Computed values

When TaMoC2 (P4/mmm) is calculated with PW91, the volume is 10.8 Å³/atom.
When Hg2Ga (P-62m) is calculated with PBE, the volume is 24.6 Å³/atom.
We ran PBEsol on Li2SrNb2O7 (I4/mmm) (+3% biaxial strain in the (001) plane, other dimensions held) and found that its calculated smallest direct gap is 1.909 eV.
In experiments on FeVO4 (P-1), the ordered moment is 4.51 μB (for Fe, the largest of three sites, along the ellipse's major axis, at 2 K, by neutron diffraction). When the iron vanadium oxide FeVO4 (Immm, #71) is calculated with LAK, the largest spin moment on one atom is 3.858 μB.